First-principles data

AgRuSbO6 (C2/c) was studied in DFT-r2SCAN, where its B_0 equals 103 GPa.
Within r2SCAN+U, clinopyroxene LiGe2VO6 is found to have a B_0 of 104 GPa.
Hf3GeAs2 (Immm) was studied in DFT-r2SCAN, where its B_0 equals 130 GPa.
Within DFT-r2SCAN, Ti5NbRh2 (I4/mmm) is found to have a B_0 of 161 GPa.
Within DFT-r2SCAN, NaPF6 (Fm-3m) is found to have a B_0 of 27 GPa.
Within r2SCAN+rVV10, Ca2GeSe4 (Pnma) is found to have a B_0 of 39 GPa.
Within DFT-r2SCAN, LaMgAu4Sn2 (R-3m) is found to have a B_0 of 80 GPa.
Ni3AgSi6 (R-3m) was studied in DFT-r2SCAN, where its B_0 equals 147 GPa.
thallium(I) chloride (Cmcm) was studied in r2SCAN+rVV10, where its B_0 equals 24 GPa. In experiments on TlCl (Pm-3m), the bulk modulus is 23.6 GPa.
Within DFT-r2SCAN, yttrium titanium silicide (Y2TiSi2) (P4/mbm) is found to have a B_0 of 92 GPa.
W3MoTe4Se4 (P-6m2) was studied in r2SCAN+rVV10, where its B_0 equals 46 GPa.
weberite-type Nd3NbO7 (Pnma) was studied in DFT-r2SCAN, where its B_0 equals 128 GPa.
intermetallic ZrIn (P4/mmm) was studied in DFT-r2SCAN, where its B_0 equals 101 GPa.
Within DFT-r2SCAN, α-NaHg is found to have a B_0 of 21 GPa.
Within r2SCAN+U+rVV10, CdCl2-type manganese chloride is found to have a B_0 of 24 GPa. In experiments on it, the bulk modulus is 17.8 GPa.
Within r2SCAN+U, barium manganese tungsten oxide (Ba3Mn2WO9) (P-3m1) is found to have a B_0 of 143 GPa.
Within DFT-r2SCAN, strontium nitrate (Pa-3) is found to have a B_0 of 37 GPa. In the lab, Sr(NO3)2 (Pa-3) shows a bulk modulus of 33.66 GPa (293 K, from ultrasonic elastic constants).
potassium tellurite (P-3) was studied in DFT-r2SCAN, where its B_0 equals 27 GPa.
intermetallic V13Rh3 (Amm2) was studied in DFT-r2SCAN, where its B_0 equals 220 GPa.
perovskite gadolinium manganite was studied in r2SCAN+U, where its B_0 equals 165 GPa. In experiments on GdMnO3 (Pnma), the bulk modulus is 190 GPa (orthorhombic distorted perovskite, powder, 298 K, Birch-Murnaghan fit, synchrotron high-pressure XRD).
LaNiGe2Si (I4mm) was studied in DFT-r2SCAN, where its B_0 equals 105 GPa.
intermetallic MnZnSn4 (I4/mcm) was studied in DFT-r2SCAN, where its B_0 equals 54 GPa.
Within DFT-r2SCAN, Y4GaSeS2 (P2/m) is found to have a B_0 of 79 GPa.
Within DFT-r2SCAN, barium zirconium silicate (P-6c2) is found to have a B_0 of 109 GPa.